DFT results

Q: What does HSE06 hybrid DFT give for ZnPd3CuHf (R3m, rhombohedral)?
A: The theoretical band gap is 0.00 eV.

Q: What does DD-r2SCANH give for CdPb4STe4 (R-3m, rhombohedral)?
A: The theoretical band gap is 0.87 eV.

Task: estimate the RS-DDH+SOC result for ScNa2F5 (Immm, orthorhombic) (at 6 GPa).
Answer: theoretical band gap 11.60 eV

Task: estimate the r2SCAN+rVV10 result for SnTe2 (R-3m).
Answer: theoretical band gap 0.00 eV

Task: estimate the SCAN+rVV10 result for BiIr2Zr2Sb (P-4m2, tetragonal).
Answer: theoretical band gap 1.19 eV

Task: estimate the SCAN+rVV10 result for Ni4RhTa (F-43m, cubic) ((001)-plane biaxial strain: +0.75%).
Answer: theoretical band gap 0.00 eV

Task: estimate the LAK result for ZnIr2Zr (P4/mmm, tetragonal).
Answer: theoretical band gap 0.00 eV

Q: What does HISS+SOC give for In5PAsSb3 (Imm2, orthorhombic) (at 1 GPa)?
A: The theoretical band gap is 0.57 eV.

Q: What does HSE06 hybrid DFT give for Zn2TaMg (Fm-3m, cubic)?
A: The theoretical band gap is 0.00 eV.

Q: What does rVV10 give for TaMnS4 (P2/m)?
A: The theoretical band gap is 0.00 eV.

Task: estimate the evGW0@r2SCAN result for CuPt-type In0.5Al0.5P (at 3 GPa).
Answer: theoretical band gap 2.07 eV
As measured, In0.5Al0.5P (zincblende random alloy, F-43m) has a smallest direct gap of 2.6 eV (film, low-temperature optical absorption).

Task: estimate the GGA-PBEsol result for IrZrCa (P4/nmm, tetragonal).
Answer: theoretical band gap 0.00 eV

Task: estimate the PBEsol+D3(BJ) result for La2BaO4 (Fd-3m, cubic).
Answer: theoretical band gap 3.41 eV

Q: What does SCAN0 give for TiSnS2Se2 (P3m1, trigonal)?
A: The theoretical band gap is 1.67 eV.

Q: What does HSE06 hybrid DFT give for CaAlLaAg (P4mm) (on the lattice of CaMgLaAg)?
A: The theoretical band gap is 0.00 eV.

Task: estimate the HSE03+SOC result for CuAsS (Pmn21, orthorhombic) (lattice parameters set to NiAsS values).
Answer: theoretical band gap 0.00 eV

Q: What does HSE06+D3(BJ) give for anorpiment (As2S3)?
A: The theoretical band gap is 2.56 eV.
When As2S3 (amorphous) is measured, the optical gap is 2.5 eV (absorption energy).

Task: estimate the HSE06 hybrid DFT result for LaCoP (I41md) (-0.8% biaxial strain in the (001) plane).
Answer: theoretical band gap 0.00 eV

Q: What does GGA-PBEsol give for AgLi3Br2 (I4/mmm, tetragonal)?
A: The theoretical band gap is 0.30 eV.

Task: estimate the DFT-LDA result for Sr2AgAuCo2Si4 (C222).
Answer: theoretical band gap 0.00 eV

Q: What does HSE06 hybrid DFT give for Sn3ZrS7Se (P3m1, trigonal)?
A: The theoretical band gap is 1.44 eV.

Q: What does vdW-DF2 give for InAu4Ag2 (Cm, monoclinic)?
A: The theoretical band gap is 0.00 eV.

Task: estimate the B3PW91 result for Ga2Te3 (Imm2, orthorhombic).
Answer: theoretical band gap 1.34 eV
When Ga2Te3 (F-43m) is measured, the band gap is 1.3 eV.

Task: estimate the r2SCAN0+SOC result for MgCa2NP (P4/mmm, tetragonal).
Answer: theoretical band gap 1.24 eV